First-principles data

HSE12s predicts that La2Pd3AuAs4 [P-4m2] has a D(E) averaged from about 0.4 eV below to about 0.4 eV above EF of 0.288 states/eV per atom.
DFT-LDA predicts that Ga-site Si (Si_Ga) (site 2 of 4) in In4Ga4SeTe7 [Pm] (1-in-8 replacement) has a calculated HOMO-LUMO gap of 0.000 eV.
GGA-PBEsol gives the (110) facet of Hf4ZrRh [P4/mmm] (6.8 Å slab) a surface formation energy of 1.8 J m-2.
HSE predicts that Ge substituting for In (site 1 of 2) in Na3InP2 [P21/c] (1 in 8) has a calculated largest energy gap near the Fermi level of 1.166 eV and a calculated HOMO-LUMO gap of 0.000 eV. As measured, undoped Na3InP2 (P21/c) has a band gap of 1.37 eV (powder, UV-Vis reflectance).
r2SCAN+D3(BJ)-ATM gives the (11-20) facet of RbScS2 [R-3m] (5.7 Å slab) a surface formation energy of 0.8 J m-2.
r²SCAN predicts that the (100) facet of NiAl2 [Immm] (4.7 Å slab) has an electron work function of 4.5 eV.
GGA-PBEsol predicts that neutral antisite Ru on the Mo sublattice (Ru_Mo) in WMo2Ru5 [Fmm2] (vs. pure elements, 32 atoms/cell) has an E_form of -0.1 eV.
HSE predicts that ThTlTe2Br [P21/m] has a volume per atom of 41 Å³ per atom.
HSE predicts that the (10-11) surface of Pt3Al2 [P63/mmc] (8.8 Å film) (remark: doubtful: it includes the strain energy of another functional's geometry) has a surface formation energy of 1.7 J m-2.
SOGGA11 predicts that BeMg2ZnS4 [C2] has a ΔH_mix relative to BeZn3S4 (I-42m) and BeMg3S4 (I-42m) of 0.065 meV per atom.
GGA-PBEsol predicts that the (100) facet of TaSiP [P4/nmm] (10.2 Å slab) has a surface formation energy of 2.2 J m-2.
PBEsol+DMFT gives Ta10CoIr [C2/m] a largest long-lived d-shell local moment in the paramagnetic state of 0.504 μ_B, a largest instantaneous d-shell magnetic moment of 1.562 μ_B and a mass enhancement factor of 1.185.
r²SCAN predicts that the (100) facet of Ti3B4 [Immm] (6.0 Å slab) has a surface formation energy of 3.6 J m-2.
r2SCAN+D3(BJ)-ATM predicts that the (110) facet of Cu2GeSe3 [Cmc21] (11.7 Å slab) has a calculated Eg (direct) of 0.661 eV. Measurements on bulk Cu2GeSe3 (Imm2) find a band gap of 0.8 eV.
HISS gives a neutral vacant Mo site (Vac_Mo) in TaNb2Mo2Si10 [Fmmm] (45-atom simulation cell) a D(E) averaged from about 0.4 eV below to about 0.4 eV above EF of 0.271 states/eV per atom.
HSE predicts that Zn-site Ga (Ga_Zn) in Zn3Si3WO12 [R3] (1-in-6 replacement) has a ΔE_sub of 0.9 eV.
HSE gives the (101) surface of La4PdZn [P4/mcc] (7.0 Å film) a calculated bandgap of 0.0 eV.
GGA-PBEsol gives CaZnPH [R-3m] a bulk modulus B of 66 GPa.
r2SCAN+rVV10 predicts that neutral antisite Fe on the Ta sublattice (Fe_Ta) in Ba2FeTaO6 [Fm-3m] (40-atom simulation cell) (remark: not the ground state) has a net spin magnetization integrated over the cell of 23 μ_B and a largest atomic spin magnetic moment of 4.102 μ_B.
HSE06+D3 gives a nanosheet of WSTe [R3m] (1L) a cleavage energy of 0.4 J m-2.
r²SCAN gives the (110) surface of Nb5Ru3 [P4/mmm] (4.5 Å film) an electron work function of 4.2 eV.
MACE-MPA-0 (machine-learned potential) gives the (10-10) surface of Co3AuSn2 [P-3m1] (7.5 Å film) a surface formation energy of 1.0 J m-2.
vdW-DF-cx gives the (101) facet of NbRu3Ge2 [P4/mmm] (11.4 Å slab) (remark: doubtful: it includes the strain energy of another functional's geometry) a surface formation energy of 2.4 J m-2.
BEEF-vdW gives Sr2Ir2GaSi [P4mm] a volume per atom of 24 Å³ per atom.
r²SCAN gives Co7Ni [Immm] a D(E) averaged from about 0.4 eV below to about 0.4 eV above EF of 0.867 states/eV per atom, a spin polarization near the Fermi level of -69.90 % and a largest atomic spin magnetic moment of 1.952 μ_B.
DFT-LDA predicts that a nanosheet of SnGeSe3 [P21/c] (layer count 2) has an E_vac − E_CBM of 4.4 eV.
rev-vdW-DF2 predicts that a neutral vacant Zr site (Vac_Zr) (site 3 of 3) in Zr3Ta2AlC2 [P3m1] (vs. pure elements, 32 atoms/cell) (remark: doubtful: it includes the strain energy of another functional's geometry) has an E_form of 4.5 eV.
HISS gives the (100) facet of In4GaP2As3 [C2] (14.0 Å slab) (remark: doubtful: it includes the strain energy of another functional's geometry) a surface formation energy of 1.0 J m-2.
DFT-LDA predicts that Se-site Cl (Cl_Se) in Zr2Se [P63/mmc] (1-in-8 replacement) (remark: doubtful: it includes the strain energy of another functional's geometry) has a ΔE_sub of 0.5 eV.
r2SCAN+rVV10 predicts that neutral antisite Se on the Sn sublattice (Se_Sn) in Hf2ZrSn2Se10 [P-3m1] (vs. pure elements, 45 atoms/cell) (remark: doubtful: it includes the strain energy of another functional's geometry) has an E_form of 1.9 eV.
WC gives In-site Li (Li_In) in antiperovskite Sc3InN (1-in-8 replacement) (remark: doubtful: it includes the strain energy of another functional's geometry) a ΔE_sub of 2.4 eV.
HSE predicts that N substituting for O (site 4 of 4) in MgTi2O4 [R3m] (1 in 16) (remark: doubtful: the cells may differ in a second way, such as a distortion that only some of them made, so their differences needn't come from the stated change) has a D(E) averaged from about 0.4 eV below to about 0.4 eV above EF of 0.171 states/eV per atom.